Calculated properties

| crystal | space group | case | functional | remark | result | observed |
|---|---|---|---|---|---|---|
| Fe3Co10Pd | P3m1 | - | DFT-PBEsol | - | calculated density 9.387 g/cc; nearest-neighbor distance averaged over all atoms 2.446 Å; a 2.492 Å; c lattice constant 28.39 Å; mean bond length between the Pd site and its 12 nearest neighbours 2.566 Å | - |
| ordered Zr0.8Ti0.2N | R-3m | - | TPSS | - | density of states within about 0.2 eV of the Fermi energy 0.343 states/eV per atom | - |
| In2AlN3 | Immm | on the lattice of Sc2AlN3 | mBJ | - | hole eff. mass (directional harmonic avg.) 0.608 m₀ | - |
| tin (Sn) | Pm-3m | - | DFT-r2SCAN | - | density of states within about 0.4 eV of the Fermi energy 0.539 states/eV per atom | - |
| wurtzite cadmium telluride | - | - | PBE+SOC | - | volume 36 Å³/atom | CdTe (F-43m): volume 34.01 Å³/atom (diffraction) |
| MgTiS3 | Cm | - | MACE-MPA-0 (machine-learned potential) | without LO-TO splitting | highest optical phonon frequency at Γ 417 cm^-1 | - |
| Fe6Co5Pt | Pmmm | - | SevenNet-l3i5 (machine-learned potential) | doubtful: it relaxed to a cell whose proportions differ from the given one's by over 8% | volume 12 Å³/atom | - |
| Sn4N4Cl3Br | - | sheet | DFT-HSE06 | - | computed direct band gap 2.622 eV | - |
| titanium dioxide-B | - | - | DFT-PBE | - | volume 12 Å³/atom | TiO2 (P42/mnm): volume 10.39 Å³/atom (300 K, diffraction) |
| SrMgCuBi2 | P3m1 | - | DFT-PBEsol | - | formation energy -0.3 eV/atom | - |
| manganese selenide (MnSe) | R-3m | at 6 GPa | DFT-PBE | - | ω_max(Γ) of the simulation cell 186.0 cm^-1; largest local spin magnetic moment μ_spin 4.039 Bohr magnetons | - |
| MgZn4S3Se2 | R3m | -2.4% biaxial strain in the (0001) plane, other dimensions held | rSCAN | - | average electron effective mass 0.19 m₀ | - |
| PZT 50/50 (Pb2ZrTiO6) | P4/mmm | - | DFT-PBEsol | - | formation energy -2.4 eV/atom | - |
| ordered Ga0.625Al0.375N | Cm | +1.2% biaxial strain in the (001) plane | DFT-PBE | - | volume 12 Å³/atom | - |
| cubic strontium titanate | Pm-3m | +0.8% biaxial strain in the (001) plane | PET-OMat-S (machine-learned potential) | - | elastic strain energy 1.646 meV/atom; ⟨σ∥⟩ (tension positive) 2.657 GPa | - |
| BaCaTi2O6 | Fm-3m | +1.5% biaxial strain in the (111) plane | DFT-PBEsol | doubtful: the result may have an error that comes from the set-up or the analysis | average electron effective mass 0.56 m₀ | - |
| tantalum arsenide (TaAs) | P63/mmc | - | DFT-PBEsol | - | calculated density 12.50 g/cc; nearest-neighbor distance averaged over all atoms 2.610 Å; a 3.342 Å; c lattice constant 7.029 Å; min. NN distance for Ta 2.610 Å | - |
| Sn2S2SeTe | P3m1 | - | PBE+D3(BJ) | - | volume 25 Å³/atom | - |
| InAlPSb | R3m | -2.4% biaxial strain in the (0001) plane | PET-OMat-S (machine-learned potential) | - | elastic strain energy 8.856 meV/atom; ⟨σ∥⟩ (tension positive) -2.131 GPa | - |
| Mn3AlC | Pm-3m | - | SevenNet-0 (machine-learned potential) | - | volume 11 Å³/atom | - |
| Hf5WCN5 | P3m1 | at 8 GPa | DFT-r2SCAN | - | density of states within about 0.4 eV of the Fermi energy 0.310 states/eV per atom | - |
| V2Pb2O6F | P1 | - | PBE+U | - | largest local spin magnetic moment μ_spin 1.030 Bohr magnetons | - |
| Cu3Ti-type Cu3Sn | - | -2% uniaxial strain along [001] | DFT-PBEsol | - | a 4.294 Å; lattice parameter b 5.490 Å; c lattice constant 4.687 Å; calculated density 9.299 g/cc; nearest-neighbor distance averaged over all atoms 2.601 Å; shortest bond length from Sn to its first coordination sphere 2.690 Å | Cu3Sn (Pmmn): a = 4.32, b = 5.49, c = 4.74 Å (diffraction, on the paper's own axes); unstrained Cu3Sn (orthorhombic Cu3Ti type, Pmmn): density 8.9 g/cm³ |
| ZrTaGe2Si2 | C2 | - | DFT-PBEsol | - | volume 16 Å³/atom | - |
| FeZn | Pm-3m | - | DFT-PBEsol | - | magnetization M 1.0 μB per atom | - |
| ordered In0.5Ga0.5Se | R3m | - | PBE+D3(BJ) | - | formation energy -0.5 eV/atom | - |
| RuCu2 | Fm-3m | - | r2SCAN+rVV10 | doubtful: it includes the strain energy of another functional's geometry | formation energy 0.9 eV/atom | - |
| ZrRuP | Pnma | - | DFT-r2SCAN | - | a 6.451 Å; lattice parameter b 3.879 Å; c lattice constant 7.317 Å; calculated density 8.100 g/cc; nearest-neighbor distance averaged over all atoms 2.515 Å; shortest bond length from P to its first coordination sphere 2.397 Å | a = 6.401, b = 3.868, c = 7.32 Å (on the paper's own axes) |
| SnSe | Cmcm | -1.5% uniaxial strain along [100] | rVV10 | - | average electron effective mass 0.23 m₀ | - |
| ZnHgSeTe | Pmm2 | +1.5% biaxial strain in the (001) plane | DFT-PBEsol | - | volume 28 Å³/atom | - |
| LaYAl2O6 | P4/mmm | at 20 GPa | DFT-PBEsol | - | relative change in volume ΔV/V0 -7.665 % | - |
| GeSc2TiO6 | R3 | - | DFT-HSE06 | - | computed direct band gap 2.747 eV | - |